First-principles data

Q: What does hybrid DFT (HSE06) give for Gd1 O4 Rb2 Sc1 (space group Pbcm)?
A: The computed min. direct gap is 5.07 eV and the computed band gap including spin-orbit coupling is 5.00 eV.

Task: estimate the DD-RSH-CAM with spin-orbit coupling result for La1 Na1 O6 Ti2 (space group Pmn21).
Answer: computed band-gap energy 4.62 eV

Task: estimate the r2SCAN+rVV10 result for the (103) surface plane of Al1 Pt2 Zn1 (space group P4/mmm).
Answer: surface energy per unit area 1.62 J/m²

Q: What does DFT (r2SCAN) give for the (0001) surface of K3Pd8Hg (space group P63/mmc) (another cut)?
A: The surface energy per unit area is 0.73 J/m².

Task: estimate the r2SCAN+U result for Cu3 O4 (space group C2/m).
Answer: incompressibility 121 GPa

Q: What does r2SCAN+rVV10 give for Ba2PdZn (space group R3m)?
A: The volume per atom is 37.1 Å^3/atom.

Task: estimate the SCAN result for Be2 Mg1 Te5 Zn2 (space group I-4m2).
Answer: net magnetization 0.00 Bohr magnetons per atom

Task: estimate the DFT (r2SCAN) result for ZrTiBCAs (space group P-3m1).
Answer: volume per atom 14.5 Å^3/atom

Task: estimate the DFT (r2SCAN) result for the (113) surface plane of Ag1 Ca1 Pd6 (space group P4/mmm).
Answer: surface energy per unit area 1.26 J/m²

Task: estimate the DFT (r2SCAN) result for Gd7 O20 Ti5 (space group P1) (remark: the magnetic order is undecided).
Answer: net magnetization 0.19 Bohr magnetons per atom

Task: estimate the DFT (r2SCAN) result for Al8C3N4 (space group R-3m).
Answer: volume per atom 11.0 Å^3/atom
In the lab, it shows a volume of 10.93 Å³/atom (diffraction).

Q: What does DFT (r2SCAN) give for the (221) surface of A15 Nb3Ge (space group Pm-3n)?
A: The surface energy per unit area is 2.06 J/m².